Calculated properties

Compound & Space group & Case & Method & Remark & Calculated smallest direct gap [eV] & measured \\
\hline
SiC2N4 & Pn-3m, cubic & under an applied pressure of 4 GPa & TPSSh & - & 5.333 & - \\
ZnGa2SnAs4 & I-42m & - & vdW-DF3-opt1 & doubtful: the gap is so narrow that the bands may be crossed or inverted & 0.061 & - \\
NaAg2BiBr3Cl3 & P1 & - & CAM-B3LYP & - & 6.524 & - \\
Cu2CrS4 & P-42m & +2% biaxial strain in the (001) plane, other dimensions held & SCAN0 & - & 2.244 & - \\
Al2NP & Pmc2_1, orthorhombic & - & r2SCAN+D3(BJ) & - & 1.173 & - \\
MgZn2S3 & Cmc2_1, orthorhombic & - & r²SCAN & - & 3.108 & - \\
AgNa2LaI6 & R3, rhombohedral & - & WC & - & 2.694 & - \\
beta-Al2TiO5 & - & - & r²SCAN & - & 3.714 & - \\
chalcopyrite MgSiP2 & - & uniaxial strain ε = -0.75% along [001] & mTASK & - & 2.436 & unstrained MgSiP2 (I-42d): band gap = 2.2 eV \\
In2TiCl6 & C2/m & - & r²SCAN & - & 1.497 & - \\
Ca2LaTaO6 & R-3, rhombohedral & - & HSE & - & 5.600 & - \\
CaGa2S4 & Cccm, orthorhombic & - & vdW-DF-cx & - & 2.714 & CaGa2S4 (orthorhombic, Fddd): band gap = 4.2 eV \\
CdZn2In2O6 & R3m, rhombohedral & biaxial ε_∥ = -1.5%, (11-20) plane & DSH & - & 3.049 & - \\
Rb2Pd3Se4 & Fmmm & - & HSE & - & 1.993 & - \\
BeCd2STe2 & Cm & - & r²SCAN & - & 1.485 & - \\
KPN2 & Fd-3m, cubic & at the lattice parameters of RbPN2 & TASK & - & 4.594 & - \\